rev-vdW-DF2 run on GaBNAs (space group Amm2, No. 38) finished: transverse speed of sound in a polycrystal = 2.737 km/s, elastic Debye temperature = 357.6 K
HSE run on Sn3Si2C (space group Cm, No. 8) finished: density of states within about 0.4 eV of the Fermi level = 0.054 states/eV per atom
GGA-PBEsol run on In2Ga5As7 (space group R3m, No. 160) finished: lowest optical phonon at the zone centre (negative if imaginary) = 29.51 cm⁻¹, mean lattice thermal conductivity at 300 K = 15.10 W/(m K), lattice thermal conductivity across the c axis at 300 K = 17.00 W/(m K), lattice thermal conductivity along the c axis at 300 K = 11.31 W/(m K), mean lattice thermal conductivity at 300 K with a single isotope of each element = 15.23 W/(m K)
r²SCAN run on La2AsS (space group P4/mmm) finished: energy of formation = -2.18 eV/atom
GGA-PBEsol run on Al2PAsO8 (space group Cmmm, No. 65), +1.2% shear strain between [001] and [100] finished: lowest optical phonon at the zone centre (negative if imaginary) = 176.7 cm⁻¹
GGA-PBEsol run on TiAu2In (space group Fm-3m, No. 225) finished: energy of formation = -0.34 eV/atom
GGA-PBEsol run on NaCl-type cadmium selenide finished: volume = 22.4 Å³/atom; vs measured: CdSe (P63mc): volume = 28.05 Å³/atom (diffraction)
MACE-MPA-0 (machine-learned potential) run on Cd4HgZnTe6 (space group P3m1) finished: bulk modulus = 35 GPa
rVV10 run on InGaS3 (space group Cmc21), -3% uniaxial strain along [100] finished: energy relative to the unstrained cell = 6.054 meV/atom, uniaxial stress, positive in tension = -2.857 GPa
GGA-PBEsol run on RbLi2BiBr3Cl3 (space group P1, No. 1), -1% biaxial strain in the (100) plane finished: energy relative to the unstrained cell = 0.487 meV/atom, mean in-plane stress, positive in tension = -0.251 GPa
r²SCAN run on RhPt5 (space group C2/m, No. 12) (remark: without LO-TO splitting) finished: top optical phonon = 207 cm-1
PET-OMAD-S (machine-learned potential) run on ordered Sn0.25Si0.25Ge0.5 (space group Pm, No. 6), +1% uniaxial strain along [010] (remark: without LO-TO splitting) finished: top optical phonon = 369 cm-1
r²SCAN run on Mn2Ga2Ge (space group P-3m1) finished: energy of formation = -0.09 eV/atom
MACE-MPA-0 (machine-learned potential) run on BeZn4S3Se2 (space group R3m, No. 160) finished: lowest optical phonon at the zone centre (negative if imaginary) = 43.05 cm⁻¹
MACE-MPA-0 (machine-learned potential) run on ZrAsSe (space group Immm) finished: lowest optical phonon at the zone centre (negative if imaginary) = 94.83 cm⁻¹
PET-MAD-S 1.6 (machine-learned potential) run on dimolybdenum nitride (Mo2N) (space group P63/mmc, No. 194) finished: lowest optical phonon at the zone centre (negative if imaginary) = 85.78 cm⁻¹